First-principles data

diffusion Monte Carlo on cohesion (with LDA's fixed nodes) predicts that magnesium carbodiimide (space group R-3m, no. 166) has a DMC cohesive energy of 5.39 eV/atom. r2SCAN+rVV10 gives FeRh11Bi36 intermetallic (space group P-3, no. 147) a bulk elastic modulus of 80 GPa. r2SCAN+U gives Ba2NiPdO5 (barium nickel palladium oxide) (space group P21/c, no. 14) a maximum on-site magnetic moment of 0.86 μB, a saturation magnetization of 0.00 T and an E(lowest non-FM order) − E(FM) of -10 meV per magnetic atom. r2SCAN+U gives Sr3VO5 (strontium vanadium oxide) (space group Pcca, no. 54) (remark: the magnetic order is undecided) a maximum on-site magnetic moment of 0.77 μB, a saturation magnetization of 0.00 T and an E(lowest non-FM order) − E(FM) of 0.0 meV per magnetic atom. r2SCAN meta-GGA gives gadolinium(II) oxide (space group F-43m, no. 216) a maximum on-site magnetic moment of 7.01 μB, a saturation magnetization of 0.00 T and an E(lowest non-FM order) − E(FM) of -9 meV per magnetic atom. r2SCAN+rVV10 gives Ag2ScSbO5 (space group Imm2) an average volume per atom of 13.3 A^3/atom. r2SCAN meta-GGA gives Co2Ga2Ge (cobalt gallium germanide) (space group P-3m1, no. 164) a heat of formation of -0.15 eV/atom. r2SCAN meta-GGA gives Cu2MoO3 (copper molybdenum oxide) (space group C2/m, no. 12) a crystal density of 6.47 g/cm³, a signed distance to the hull of all other phases (positive above) of 242 meV/atom, an E_coh of 4.80 eV/atom and a DOS at the Fermi level of 0.11 per eV per atom. r2SCAN meta-GGA gives Zn4MoN4 (zinc molybdenum nitride) (space group Pmn21, no. 31) a magnetic moment of 0.00 μB/atom. r2SCAN meta-GGA predicts that Ta6GeBi (space group P4/nmm, no. 129) has a magnetic moment of 0.00 μB/atom. r2SCAN+U gives Y2Ni2O5 (yttrium nickel oxide) (space group C2/m, no. 12) a crystal density of 6.07 g/cm³ and a signed distance to the hull of all other phases (positive above) of 110 meV/atom. r2SCAN meta-GGA gives titanium diboride (space group I41/amd, no. 141) an average volume per atom of 8.4 A^3/atom. Measurements on TiB2 (P6/mmm) find a volume of 8.59 Å³/atom (diffraction). an independent-particle absorption spectrum (r2SCAN, shifted to HSE06's gap) gives Na4CaCd3Zr2O10 (space group P-1) (gap: HSE06, wavelength: 589, thickness: 500) a computed absorption onset relative to the band gap of 0.50 eV, a real part of the complex refractive index at 589 nm of 1.96 and a birefringence at 589 nm of 0.079. r2SCAN+U predicts that Cr2O9S2 (space group C2/c, no. 15) has a magnetic moment of 0.00 μB/atom. r2SCAN+rVV10 predicts that Mo3As5 (molybdenum arsenide) (space group C2/m, no. 12) has a crystal density of 8.28 g/cm³, a signed distance to the hull of all other phases (positive above) of 33 meV/atom, an E_coh of 4.44 eV/atom and a DOS at the Fermi level of 0.35 per eV per atom. r2SCAN meta-GGA predicts that magnesium difluoride (space group Cmcm, no. 63) has an average volume per atom of 12.8 A^3/atom. Experimentally, MgF2 (P42/mnm) has a volume of 10.87 Å³/atom (diffraction). r2SCAN meta-GGA gives YTi4N5 (yttrium titanium nitride) (space group P3, no. 143) a crystal density of 5.40 g/cm³, a signed distance to the hull of all other phases (positive above) of 98 meV/atom, an E_coh of 6.53 eV/atom and a DOS at the Fermi level of 0.35 per eV per atom. r2SCAN meta-GGA predicts that LaMnNi2 intermetallic (space group Pmmn, no. 59) has a crystal density of 7.28 g/cm³, a signed distance to the hull of all other phases (positive above) of 13 meV/atom and an E_coh of 4.38 eV/atom. r2SCAN meta-GGA predicts that a (012)-oriented surface of Ca2TiTcO6 (calcium titanium technetium oxide) (space group P21/c, no. 14) has a surface energy γ of 1.62 J/m2. r2SCAN meta-GGA gives V5Au2Ge (vanadium gold germanide) (space group I4/mcm, no. 140) a maximum on-site magnetic moment of 1.82 μB, a saturation magnetization of 0.00 T and a Fermi-level spin polarization magnitude of 0.00 %. r2SCAN meta-GGA predicts that LaPdSn (space group P-62m) has a G-modulus of 41 GPa and an E of 107 GPa. r2SCAN+rVV10 predicts that Au2HfS3 (gold hafnium sulfide) (space group C2/m, no. 12) has an average volume per atom of 23.1 A^3/atom. r2SCAN+rVV10 predicts that a (112)-oriented surface of BeCdSn2As4 (beryllium cadmium tin arsenide) (space group I-42m, no. 121) (remark: may be polar) has a surface energy γ of 0.93 J/m2. r2SCAN meta-GGA gives CaTi5Ag intermetallic (space group R3m, no. 160) (remark: the magnetic order is undecided) a magnetic moment of 0.44 μB/atom.